First-principles data

According to DFT (r2SCAN), YVFe$_{4}$ in F-43m, No. 216 has an average atomic basin volume of yttrium from Bader analysis of 14.0 Å3, an average atomic basin volume of vanadium from Bader analysis of 14.1 Å3 and an average atomic basin volume of iron from Bader analysis of 15.2 Å3.
At the r2SCAN+rVV10 level, C$_{6}$H$_{16}$Br$_{4}$N$_{2}$Pb in P2$_{1}$/c, No. 14 shows an occupation n_6p per Pb atom of 1.2, a normalized first moment of the occupied Pb 6p projected density of states about the VBM of -2.76 eV, an occupation n_2p per C atom of 3.0, a normalized first moment of the occupied C 2p projected density of states about the VBM of -4.96 eV, an occupation n_4p per Br atom of 5.5 and a normalized first moment of the occupied Br 4p projected density of states about the VBM of -1.71 eV.
According to DFT (r2SCAN), K in Im-3m has an electronic density of states at the Fermi level N(E$_{F}$) of 0.72 per eV per atom.
At the r2SCAN+rVV10 level, C$_{11}$H$_{23}$FeN$_{2}$SSi$_{2}$ in P-1, No. 2 shows a Pugh ratio (K/G) of 1.98, a longitudinal sound velocity v$_{L}$ of 3.42 km/s, a transverse wave speed c$_{T}$ of 1.88 km/s, an average sound velocity of 2.09 km/s, a Debye characteristic temperature of 293 K and a theoretical minimum κ$_{L}$ of 0.88 W/m·K.
At the DFT (r2SCAN) level, Ca$_{2}$BiPtO$_{6}$ in P2$_{1}$/c, No. 14 shows a K$_{0}$ of 141 GPa.
At the r2SCAN+rVV10 level, Ce$_{3}$EuO$_{4}$Br$_{4}$ in P4mm, No. 99 shows an E$_{f}$ of -3.16 eV atom⁻¹.
At the r2SCAN+rVV10 level, Hg3S2ICl in C2/m shows an occupation n_3p per Cl atom of 5.7 and a normalized first moment of the occupied Cl 3p projected density of states about the VBM of -1.86 eV.
At the DFT (r2SCAN) level, YZr$_{4}$O$_{9}$ in P1, No. 1 shows a net spin moment of 0.07 μ_B/atom.
According to DFT (r2SCAN), VGaAl2 in I4/mmm has an E$_{f}$ of -0.31 eV atom⁻¹.
According to DFT (r2SCAN), Ti2Ni2Cu in P4/mbm has a free-carrier plasma energy without interband screening of 3.60 eV, a lowest of the three principal unscreened plasma energies of 3.00 eV, an energy of the lowest-lying plasmon of 14.49 eV, an absorptance averaged over the solar spectrum in the opaque limit of 42 %, a T$_{lum}$ (film thickness 10 nm) of 18 % and a hyperbolic bandwidth of 0.00 eV.
At the DFT (r2SCAN) level, Nb$_{4}$NiSi in I422, No. 97 shows a calculated band gap E$_{g}$ of 0.00 eV. Experimentally, Nb4NiSi (phase not stated) has a band gap of 0 eV (a metal, no gap).
According to DFT (r2SCAN), Ca$_{4}$Au in Pm-3m, No. 221 has a real part of the dielectric function at 633 nm of -9.1 and an imaginary part of the dielectric function at 633 nm of 7.3.
At the r2SCAN+U level, Ni$_{5}$ZrO$_{4}$(BO$_{3}$)$_{2}$ in Pmc2$_{1}$, No. 26 shows an average atomic basin volume of nickel from Bader analysis of 8.9 Å3, an average atomic basin volume of zirconium from Bader analysis of 9.7 Å3, an average atomic basin volume of boron from Bader analysis of 1.6 Å3 and an average atomic basin volume of oxygen from Bader analysis of 12.1 Å3.
According to DFT (r2SCAN), Ta$_{2}$FeCoIr$_{2}$Zn$_{2}$ in P-4m2, No. 115 has a ρλ figure of merit along the worst transport axis of 22.4 ×10⁻¹⁶ Ω m².
According to r2SCAN+rVV10, RbTlPuSe$_{3}$ in P2$_{1}$/m, No. 11 has an occupation n_5f per Pu atom of 5.1, a normalized first moment of the occupied Pu 5f projected density of states about the VBM of -1.33 eV, an occupation n_4p per Se atom of 4.5 and a normalized first moment of the occupied Se 4p projected density of states about the VBM of -1.74 eV.
At the DFT (r2SCAN) level, LaPdGaAl$_{2}$ in Imm2, No. 44 shows an absolute value of eQV_zz/h at the palladium nucleus of 35.2 MHz, a highest ν$_{NQR}$(Pd) of 10.1 MHz, a main component V$_{zz}$ of the EFG tensor at Ga of 5.43 ×10²¹ V/m², an EFG asymmetry (Ga) of 0.66, an absolute value of eQV_zz/h at the gallium nucleus of 22.5 MHz and a highest ν$_{NQR}$(Ga) of 12.0 MHz.
According to DFT (r2SCAN), Pd$_{4}$Pt$_{3}$Cu$_{2}$ in C2/m, No. 12 has an elastic constant C$_{46}$ of -0.2 GPa.
At the DFT (r2SCAN) level, Au3AsS3 in R3c shows an electron DOS effective mass of 0.68 m₀, an effective conduction band density of states (300 K) of 1.4e+19 cm⁻³, a CB1–CB2 separation of 0.47 eV, a hole mass of 1.4 m₀, a m*$_{DOS}$,h of 1.2 m₀ and an effective density of states in the valence band at 300 K of 3.5e+19 cm⁻³.
At the r2SCAN+rVV10 level, TaP$_{4}$S$_{5}$Cl$_{5}$ in P-1, No. 2 shows a main component V$_{zz}$ of the EFG tensor at Ta of 16.6 ×10²¹ V/m², an EFG asymmetry (Ta) of 0.18, an absolute value of eQV_zz/h at the tantalum nucleus of 1272 MHz and a highest ν$_{NQR}$(Ta) of 272 MHz.
According to r2SCAN+rVV10, GeSeF in C2/m, No. 12 has a modulus of rigidity of 10.3 GPa, a Young's modulus E of 25.5 GPa, a ν of 0.24, a crystallographic density D$_{x}$ of 4.14 g/cc, a bulk modulus under hydrostatic loading of 11.0 GPa and an A$_{U}$ of 7.7.
At the DFT (r2SCAN) level, A15 tungsten shows a volume per atom of 16.1 Å3/atom. In the lab, W (Pm-3n) shows a volume of 16.42 Å³/atom (diffraction).
At the DFT (r2SCAN) level, RbY(SO$_{4}$)$_{2}$ in P-3, No. 147 shows a main component V$_{zz}$ of the EFG tensor at S of -3.22 ×10²¹ V/m², an EFG asymmetry (S) of 0.00, an absolute value of eQV_zz/h at the sulfur nucleus of 5.40 MHz and a highest ν$_{NQR}$(S) of 2.70 MHz.
At the DFT (r2SCAN) level, Zr$_{3}$Ti$_{4}$ in P6$_{3}$/m, No. 176 shows an electronic density of states at the Fermi level N(E$_{F}$) of 0.94 per eV per atom.
According to DFT (r2SCAN), Sc2CuGe in P21/m has an occupation n_3d per Sc atom of 1.8, an occupied Sc 3d band center relative to the Fermi level of -1.83 eV, an occupation n_3d per Cu atom of 9.7, an occupied Cu 3d band center relative to the Fermi level of -3.54 eV, an occupation n_4s per Ge atom of 1.5 and an occupied Ge 4s band center relative to the Fermi level of -8.96 eV.